r2SCAN+rVV10 gives the cubic Ba2 Br1 Sb1(100) surface (space group Fd-3m) a VBM depth below vacuum of 3.43 eV.
r2SCAN gives monoclinic Lu1 O4 Sm1 (space group Cm) (remark: 4f levels left out) a calculated energy gap of 4.20 eV.
r2SCAN+U gives monoclinic bismuth manganite (space group Cc) an average volume per atom of 12.4 A^3/atom.
DD-RSH-CAM with spin-orbit coupling gives MgSn(PO4)2 (space group C2/m) a calculated energy gap of 7.29 eV.
r2SCAN+rVV10 predicts that monoclinic Ge5 P6 Se5 (space group Pm) has a mass per unit volume of 4.32 g/cm3, an energy relative to competing phases of 45 meV atom⁻¹ and a cohesive energy (E_coh) of 3.56 eV/atom.
r2SCAN predicts that monoclinic Hf1 Pt4 Ti1 Zr2 (space group Pm) has a shear modulus of 57 GPa and a Young's modulus of 155 GPa.
In the lab, V2O5 (Pmmn) shows a volume of 12.91 Å³/atom (diffraction). r2SCANh predicts that B-V2O5 (space group C2/c) has an average volume per atom of 10.1 A^3/atom.
r2SCAN predicts that hexagonal B4 P1 Zr3 (space group P-6m2) (spin-orbit: if heavy) has a r2SCAN resistivity of a square wire of width 8 nm at 300 K, including any spin-orbit correction of 24.2 uOhm cm.
r2SCAN gives hexagonal Ag1 Cs3 (space group P-6m2) (no spin) a mass per unit volume of 2.28 g/cm3, a cohesive energy (E_coh) of 1.20 eV/atom and a D(E_F) of 0.867 per eV per atom.
r2SCAN predicts that trigonal Ge7 Te8 (space group P-3m1) has a net magnetic moment μ of 0.00 μB/atom.
r2SCAN+rVV10 gives MgHgTe2 (space group I-42d) (temperature: 300) a κ_L along c at 300 K (r2SCAN-BTE) of 0.73 W/mK.
r2SCAN+U predicts that rhombohedral Fe2 Mn1 O6 Ti1 (space group R3) has a maximum local magnetic moment of 4.00 μB, a net magnetization of 0.56 T and an energy of the lowest non-ferromagnetic order relative to the ferromagnetic state of -136 meV per magnetic atom.
the Bethe-Salpeter equation (on r2SCAN's bands) gives Rb2ThSe3 (space group C2/m) a BSE binding energy of the lowest singlet exciton of 0.586 eV, an energy of the first bright exciton relative to the lowest singlet exciton of 0.000 meV, an E(first non-dark singlet) − E(S_1) of 0.000 meV, a total oscillator strength of the first bright excitonic transition of 0.30 per nm³, an oscillator strength of the first bright exciton along its strongest polarization direction of 0.9 per nm³ and a singlet–triplet energy gap ΔE_ST of 233.3 meV.
HSE06+D3 gives cubic rhodium monoboride (space group F-43m) a calculated minimum vertical gap between the valence and conduction bands of 0.75 eV, a calculated electronic band gap E_g with SOC included of 0.54 eV, a mass per unit volume of 7.94 g/cm3 and an energy relative to competing phases of 538 meV atom⁻¹.
r2SCAN predicts that the (201) surface of Li4Sr3Ge2N6 (space group C2/m) has a γ_surf of 0.51 J m⁻².
r2SCAN+rVV10 gives rhombohedral Al1 Mg1 Sb1 Te1 (space group R3m) a B_0 of 47 GPa.
PBEsol predicts that the tetragonal Ag3 Ga1 In8(211) surface (space group P422) has a γ_surf of 0.62 J m⁻².
In the lab, Fe2N (phase not stated) shows a density of 7.08 g/cm³ (X-ray density). r2SCAN gives Fe2N (space group P-3m1) a mass per unit volume of 6.81 g/cm3, an energy relative to competing phases of 41 meV atom⁻¹ and a D(E_F) of 0.32 per eV per atom.
r2SCAN gives YB2C2 (space group Pbam) a mass per unit volume of 4.25 g/cm3, an energy relative to competing phases of 30 meV atom⁻¹, a cohesive energy (E_coh) of 6.84 eV/atom and a D(E_F) of 0.19 per eV per atom.
r2SCAN+U gives rhombohedral Fe2 Ni1 O6 Pd1 (space group R3) a maximum local magnetic moment of 3.91 μB, a net magnetization of 0.91 T and an energy of the lowest non-ferromagnetic order relative to the ferromagnetic state of -77 meV per magnetic atom.
HSE06 predicts that tetragonal Co2 Nb1 Sb2 Y1 (space group P-4m2) has a calculated energy gap of 1.25 eV.
HSE06 gives orthorhombic Cu2 Se3 Ti1 (space group C222) a calculated minimum vertical gap between the valence and conduction bands of 1.52 eV.
r2SCAN predicts that rhombohedral Ca7 O6 S1 (space group R-3) has a shear modulus of 69 GPa and a Young's modulus of 168 GPa.
r2SCAN+rVV10 gives AgBi2I7 (space group P-1) a B_0 of 14 GPa.